Simulation summary

Compound  Symmetry  System  Method  Remark  Result  expt.
MnP-type CrAs  -  -  DFT-PBEsol  -  density of states within about 0.4 eV of the Fermi level 0.600 states/eV per atom; spin polarisation near the Fermi level 8.02 %; largest spin moment on one atom 2.355 μB  ordered moment 1.7 μB (orthorhombic MnP-type, powder, for Cr, neutron diffraction)
SnTaS2Se2  Pm  isolated sheet, 2-layer stack  PBE+D3(BJ)  -  cleavage energy 0.43 J/m2  -
ordered In0.5Ga0.5P  P3m1  (11-20) face, 6.0-Å-thick slab  LAK  doubtful: it includes the strain energy of another functional's geometry  surface energy 0.72 J/m2  -
CrNaSe2  R-3m  Cd_Na, 1/7 substitution  DFT (LDA)  -  substitution energy 1.88 eV  -
HfZrGeSiO8  Pmmm  -  DFT-r2SCAN  -  hole mass (harmonic mean over directions) 2.535 m_e; highest zone-centre vibration of the computed cell 913.7 cm⁻¹  -
galena (PbS)  -  -  PET-OMAD-S (machine-learned potential)  -  bulk modulus 53 GPa  bulk modulus 58.6 GPa (galena, 298 K, adiabatic, from single-crystal constants)
ordered Zn0.125Cd0.875Te  P3m1  -  DFT-PBEsol  -  volume 33.3 Å³/atom  -
ZrHf3Se2S2Te4  Cm  -  PBE+D3(BJ)  -  density of states within about 0.4 eV of the Fermi level 0.216 states/eV per atom; energy of mixing from Hf3ZrSe4Te4 and Hf3ZrS4Te4 in the Cm structure 1.366 meV/atom  -
ReMoS4  Pmmn  isolated sheet, 1 ML  DFT-r2SCAN  -  density of states within about 0.2 eV of the Fermi level 0.478 states/eV per atom  -
TaNbC2  C2/m  -  DFT-PBEsol  -  volume 11.0 Å³/atom  -
ordered Sn0.25Si0.75  R3m  Al_Sn, 1/7 substitution  DFT-r2SCAN  -  lattice constant a 4.006 Å; lattice constant c 19.98 Å; mean distance from the doped site to its 4 nearest neighbours 2.428 Å; change in volume per atom -1.486 %  -
ZnTl2I2Cl2  P2_1  -  AM05  -  bulk modulus 14 GPa  -